r2SCAN+D3(BJ) run on C₁₄H₁₄N₄O₄ (No. 2), (001) biaxial strain, ε = +1.5% finished: cell volume per atom = 9 Å3/atom [expt.: unstrained C14H14N4O4 (P-1): volume = 9.93 Å³/atom (298 K, diffraction)]
hybrid DFT (HSE06) run on NbMo5N3 (P3m1) finished: theoretical band-gap energy = 0.0 eV
DFT (r2SCAN) run on LuNb2Al4 (I4/mmm), +3% biaxial strain in the (001) plane finished: strain perpendicular to the (001) plane = -2.126 %
DFT (r2SCAN) run on Ag₂GeS₃ (No. 9) finished: CBM effective mass = 0.16 m_0